Computed values

crystal  symmetry  case  method  remark  formation energy per atom [eV/atom]  measured
SnPbGe2  P-4m2  -  PBEsol  -  0.16  -
BaCa2As2  Cmc21  -  LDA  doubtful: it includes the strain energy of another functional's geometry  -1.18  -
SrAl2PbO6  R32  -  SevenNet-0 (machine-learned potential)  -  -2.31  -
Zr3WN4  P-6m2  -  r2SCAN  -  -1.43  -
ordered Sn0.875Ge0.125O  Cm  -  LDA  -  -1.23  -
Li2I3  R-3c  -  SevenNet-l3i5 (machine-learned potential)  -  -0.98  -
GeBi4Te7  P-3m1  -  rev-vdW-DF2  -  -0.21  formation enthalpy -231.7 kJ/mol, or -0.2001 eV/atom (powder, 298 K, EMF of concentration cells)
In2GaTlSb4  Pm  -  PET-OMat-S (machine-learned potential)  -  -0.05  -
ordered PbGe0.5Si0.5  C2/m  -  r2SCAN  -  0.28  -
Lu2InN3  Immm  -  SevenNet-0+D3(BJ) (machine-learned potential)  -  -1.37  -
Fe3PtNi2  C2/m  -  revPBE  doubtful: it includes the strain energy of another functional's geometry  -0.15  -
SrCaSn2O6  Pmma  Pmma-type order, 67% pairs of dissimilar atoms  r2SCAN  -  -2.50  -
CdGa2S4  Cccm  -  PET-OMat-S (machine-learned potential)  -  -0.53  -
ZrSi3O8  P2/m  -  TPSS  doubtful: it includes the strain energy of another functional's geometry  -2.78  -
Ni3AlC  Pm-3m  -  r2SCAN  -  -0.21  -
SnGe2WO8  Cmm2  -  LDA  doubtful: it includes the strain energy of another functional's geometry  -2.02  -